DFT results

Calculations on AlNiP [I4/mmm] with DFT (PBEsol) yield an elastic stiffness c33 of 299.9 GPa, an elastic stiffness c44 of 8.10 GPa, an intraband plasma frequency ω_p (isotropic average) of 5.269 eV, a free-carrier plasma energy in the ab plane of 5.623 eV, an ω_p ∥ c of 4.477 eV and a direction-averaged ρλ of 11.38 10⁻¹⁶ Ω m².
Calculations on tetragonal Fe2Co3Pd [P4mm] with GAM yield a magnetic moment of 1.97 μB per atom.
Calculations on Mn2AlPd9 [P-3m1] with DFT-LDA yield a calculated band gap of 0.00 eV.
With r2SCAN+D3(BJ)-ATM, we obtain for cubic BeZn3S4 [P-43m] an orientationally averaged effective hole mass (harmonic average) of 0.480 m0.
With r2SCAN meta-GGA, we obtain for AgTi5 [P-6m2] (remark: doubtful) a ρ_0λ along c of 57.06 10⁻¹⁶ Ω m².
Calculations on Mo4S7Se [Cm] with HSE06+D3(BJ) (remark: doubtful) yield a CBM effective mass of 0.50 m0.
With r2SCAN meta-GGA, we obtain for hexagonal Ta3AlC2 [P63/mmc] (at 16 gigapascals) (remark: without LO-TO splitting) an ω_max(Γ) of 750 cm^-1.
With MACE-MPA-0 (machine-learned potential), we obtain for InGa3BAs5 [R3m] an average volume per atom of 23.0 Å³ per atom.
Calculations on trigonal Zr3WIn2C2 [P3m1] with r2SCAN+SOC yield an electronic DOS in a window of about ±0.2 eV centered on the Fermi energy of 0.372 states/eV per atom.
Calculations on orthorhombic Al3Ga2PAs4 [Imm2] with DFT-LDA yield an orientationally averaged effective hole mass (harmonic average) of 0.191 m0.
Calculations on tetragonal Hf3FeAl4 [P4/mmm] with vdW-DF-C09 yield an electronic DOS in a window of about ±0.2 eV centered on the Fermi energy of 0.708 states/eV per atom.
With rVV10, we obtain for monoclinic NbV3O10 [Pm] a bulk modulus B_0 of 99 GPa.
With r2SCAN meta-GGA, we obtain for cubic SrHfIrAl [F-43m] a CBM effective mass of 0.75 m0.
With DFT (PBEsol), we obtain for triclinic K2Sb2STe2Se [P1] a polycrystalline shear wave velocity of 1.209 km/s and a θ_D from the mean sound velocity of 123.8 K.
Measurements on ZnSe (P63mc) find a volume of 22.39 Å³/atom (diffraction). With SOGGA11, we obtain for wurtzite zinc selenide an average volume per atom of 24.1 Å³ per atom.
Calculations on monoclinic ZrNbW2C2 [Pm] with r2SCAN+rVV10 yield an enthalpy of formation of -0.40 eV/atom.